formula	space group	system	experiment	functional	remark	result
Pd2VGe	P63/mmc, #194	-	-	r²SCAN	-	modulus of elasticity in shear 45 GPa; Young's modulus 123 GPa
ThCr2Si2C	P4/mmm	(001) surface	-	r²SCAN	-	electron work function 2.88 eV
NbV2O6	P21, #4	-	-	r2SCAN+U	-	ρ_calc 5.02 g cm⁻³; decomposition energy ΔEd (compound minus competing phases) 6 meV atom⁻¹
Mn2P	Fm-3m	-	-	r²SCAN	-	enthalpy of formation -0.48 eV per atom
kagome-staircase Ni3V2O8	-	-	volume 10.65 Å³/atom (diffraction)	r2SCAN+U	-	atomic volume 10.7 Å^3/atom
LaNbF7	P21/c, #14	-	-	r2SCAN+rVV10	-	enthalpy of formation -3.76 eV per atom
MoSiO4	C2/m, #12	-	-	HSE	-	Young's modulus E from the HSE06 hybrid functional 432 GPa; HSE06 shear modulus G 170 GPa; bulk modulus (K) 308 GPa
hexagonal Cr5Si3	P63/mcm, #193	-	Cr5Si3 (I4/mcm): formation enthalpy -64 kcal/mol, or -0.347 eV/atom (298 K)	r2SCAN+rVV10	-	enthalpy of formation -0.23 eV per atom
CoO	Pm-3n, #223	-	CoO (Fm-3m): volume 9.68 Å³/atom (diffraction)	r2SCAN+U	-	atomic volume 14.6 Å^3/atom
Ni4AlGeO8	R3m, #160	-	-	r2SCAN+U	-	K0 208 GPa
AlWO4	P21/m, #11	-	-	r2SCAN+U	-	modulus of elasticity in shear 65 GPa; Young's modulus 167 GPa
LiAgSn2F10·2H2O	P1, #1	-	-	r²SCAN	-	enthalpy of formation -2.11 eV per atom
Fe2Ga	P63/mmc, #194	-	-	r²SCAN	the magnetic order is undecided	maximum atomic magnetic moment μ_max 2.75 Bohr magnetons; μ_0M_s 1.60 T; magnitude of the spin polarization at the Fermi level 51 %
BaV3NS4	Pmmn	-	-	HSE	-	computed min. direct gap 1.12 eV; ρ_calc 4.21 g cm⁻³
VIrSi	Pnma	-	-	r2SCAN+rVV10	-	maximum atomic magnetic moment μ_max 1.77 Bohr magnetons; μ_0M_s 0.00 T; magnitude of the spin polarization at the Fermi level 0.00 %; E(lowest non-FM order) − E(FM) -108.4 meV per magnetic atom
CuRuO3	R-3m, #166	-	-	r2SCAN+U	-	atomic volume 12.1 Å^3/atom
U2ReIr3	P63/mmc, #194	-	-	r²SCAN	-	ρ_calc 19.11 g cm⁻³; decomposition energy ΔEd (compound minus competing phases) 69 meV atom⁻¹; cohesion energy 7.15 eV per atom; electronic DOS g(EF) 0.63 per eV per atom
ordered Bi2Te0.5S2.5	Pmn21, #31	-	-	r2SCAN+rVV10	-	ρ_calc 6.99 g cm⁻³; decomposition energy ΔEd (compound minus competing phases) 24 meV atom⁻¹; cohesion energy 3.21 eV per atom
AgFe4F14	Pnnm	-	-	r2SCAN+U	-	atomic volume 12.3 Å^3/atom
Ti3CrCo4Si4	P-62m, #189	-	-	r²SCAN	-	modulus of elasticity in shear 109 GPa; Young's modulus 272 GPa
Ti3WN6	R3, #146	-	-	r²SCAN	-	atomic volume 10.6 Å^3/atom
CsRbKAuPb3Sn	Pmn21, #31	-	-	r2SCAN+rVV10	-	computed min. direct gap 0.96 eV
Ag2MgO2	P-1, #2	-	-	r2SCAN+rVV10	-	atomic volume 13.7 Å^3/atom
Mg3Mo2O6	C2/c, #15	-	-	r2SCAN+U	-	ρ_calc 5.06 g cm⁻³; decomposition energy ΔEd (compound minus competing phases) 45 meV atom⁻¹